Simulation summary

Task: estimate the r2SCAN result for CoPtSi (space group F-43m) (at the lattice parameters of PtPdSi).
Answer: average nearest-neighbor distance 2.463 Å and mean distance between the cobalt site and the 4 closest atoms 2.463 Å

Task: estimate the PET-OMat-S (machine-learned potential) result for La3ZnAl3Si2 (space group P-62m).
Answer: lowest ω_opt(Γ) (< 0 if imaginary) 81.08 cm^-1

Task: estimate the HSE06 result for ZnSrO2 (space group R-3m) ((0001) plane strained biaxially by +2.4%).
Answer: computed minimum direct band gap 4.372 eV, strain energy 5.763 meV atom⁻¹ and avg. in-plane stress (+ = tension) 2.095 GPa
In experiments on ZnSrO2 (Pnma), the band gap is 3.95 eV (nanostructure, optical absorption edge).

Task: estimate the PBEsol result for Nb2TiSrO8 (space group C2/m).
Answer: isotropic shear modulus μ (Hill approximation) 28.25 GPa, Young's modulus (Voigt–Reuss–Hill average) 71.33 GPa, Poisson's ratio νH in the Hill approximation 0.262, polycrystalline longitudinal sound velocity 4.685 km/s and polycrystalline shear wave velocity 2.659 km/s

Task: estimate the SevenNet-0+D3(BJ) (machine-learned potential) result for Zn2SrCl2F4 (space group Cm).
Answer: average volume per atom 17 Å^3/atom

Task: estimate the LDA result for Sn3C (space group P63mc).
Answer: average volume per atom 23 Å^3/atom

Task: estimate the PBEsol result for Cu3Au-type Ir3Ti ((111) plane strained biaxially by -2%).
Answer: near-Fermi-level density of states (DOS, window half-width ≈ 0.2 eV) 0.635 states/eV per atom, mean carrier speed at the Fermi energy 5.126 10⁵ m/s, strain energy 28.43 meV atom⁻¹ and avg. in-plane stress (+ = tension) -17.00 GPa

Task: estimate the r2SCAN+D3(BJ) result for Li2TeSeO6F2 (space group Cm).
Answer: theoretical density 3.541 g/cc, average nearest-neighbor distance 1.747 Å, lattice parameter along the a axis 9.322 Å, b lattice parameter 7.731 Å, ∠(a, c) of the conventional cell 93.19 degrees and average nearest-neighbor distance around Se (CN = 4) 1.639 Å

Task: estimate the MACE-MPA-0 (machine-learned potential) result for Ag3LiBa4P4 (space group Imm2).
Answer: isotropic shear modulus μ (Hill approximation) 29.98 GPa, Young's modulus (Voigt–Reuss–Hill average) 74.96 GPa, maximum zone-centre phonon frequency ω_max of the modelled cell 324.4 cm^-1, mixing enthalpy with respect to P63/mmc BaAgP and P63/mmc BaLiP -0.592 meV atom⁻¹, Poisson's ratio νH in the Hill approximation 0.250 and polycrystalline longitudinal sound velocity 4.113 km/s

Task: estimate the HSE06 result for Au4Si (space group I-42m).
Answer: lowest ω_opt(Γ) (< 0 if imaginary) 30.10 cm^-1

Q: What does HSE06 give for Al2CaB2O7 (space group R32)?
A: The computed minimum direct band gap is 6.525 eV.

Q: What does PBEsol give for Sn2HgMgP4 (space group I-4)?
A: The isotropic shear modulus μ (Hill approximation) is 27.94 GPa, the Young's modulus (Voigt–Reuss–Hill average) is 73.07 GPa, the stiffness matrix element C11 is 87.33 GPa, the stiffness matrix element C12 is 51.98 GPa and the stiffness matrix element C13 is 51.37 GPa.

Task: estimate the LDA result for SnSi3Ge4 (space group P3m1).
Answer: lowest ω_opt(Γ) (< 0 if imaginary) 48.88 cm^-1

Task: estimate the HSEsol result for zircon-type TiSiO4.
Answer: computed bandgap 4.5 eV

Q: What does r2SCAN give for Li2ClI (space group I-42d) ((001) plane strained biaxially by +1.5%)?
A: The strain energy is 0.674 meV atom⁻¹ and the avg. in-plane stress (+ = tension) is 0.266 GPa.

Q: What does PBEsol give for Li2Ba2SbAs (space group P-6m2)?
A: The heat of formation is -1.0 eV/atom.

Q: What does rVV10 give for TiTaCu (space group P4/nmm) (at 9 GPa)?
A: The near-Fermi-level density of states (DOS, window half-width ≈ 0.2 eV) is 0.925 states/eV per atom.

Q: What does PBEsol give for Ta2Zr2MoP5 (space group P-6m2)?
A: The intrinsic resistivity at 300 K is 69 μΩ cm.

Q: What does PET-OMat-S (machine-learned potential) give for Hg7S4Se3 (space group R3m)?
A: The heat of formation is -0.1 eV/atom.

Q: What does HSE06 give for Zn5SSe3Te (space group R3m) (at the lattice parameters of Sn5SSe3Te)?
A: The computed bandgap is 0.0 eV.

Task: estimate the Vashishta (force field) result for wurtzite InP (space group P63mc) (+4.5% shear strain between [11-20] and [0001]).
Answer: lowest ω_opt(Γ) (< 0 if imaginary) 62.42 cm^-1

Q: What does PBEsol give for Cd3Mg4O7 (space group I4/mmm)?
A: The lowest ω_opt(Γ) (< 0 if imaginary) is 59.36 cm^-1, the average κL at room temperature is 5.032 W m⁻¹ K⁻¹, the lattice thermal conductivity κ⊥ (normal to c) at room temperature is 5.769 W m⁻¹ K⁻¹ and the direction-averaged lattice contribution to the thermal conductivity at room temperature with every element isotopically pure is 5.074 W m⁻¹ K⁻¹.

Q: What does MS1 give for CdSnAg2Cl6 (space group R3)?
A: The average volume per atom is 26 Å^3/atom.

Task: estimate the r2SCAN result for Mo2CrTa3 (space group P4/mmm).
Answer: heat of formation -0.1 eV/atom

Task: estimate the PET-OMat-S (machine-learned potential) result for CaHN (space group Ama2).
Answer: maximum zone-centre phonon frequency ω_max of the modelled cell 3118 cm^-1

Task: estimate the PBEsol result for Y2ScInN4 (space group Pmmm).
Answer: lowest ω_opt(Γ) (< 0 if imaginary) 70.50 cm^-1

Task: estimate the PET-OMAD-S (machine-learned potential) result for Si2Ge3 (space group R3m).
Answer: average volume per atom 22 Å^3/atom

Q: What does r2SCAN give for HfLa2MgO6 (space group R-3)?
A: The average volume per atom is 13 Å^3/atom.

Task: estimate the HSE06+D3 result for TeBr3 (space group Cm) (under 1.5 GPa pressure).
Answer: computed bandgap 2.9 eV

Q: What does LDA give for Ga3InNAs3 (space group Pm) ((010) plane strained biaxially by +1%)?
A: The near-Fermi-level density of states (DOS, window half-width ≈ 0.2 eV) is 0.071 states/eV per atom, the strain energy is 2.245 meV atom⁻¹ and the avg. in-plane stress (+ = tension) is 1.704 GPa.

Task: estimate the HSE06 result for NbRuPdCu (space group Pmmm).
Answer: incompressibility 226 GPa

Task: estimate the r2SCAN result for BaN2 (space group C2/c) (at the lattice parameters of RaN2).
Answer: computed bandgap 0.0 eV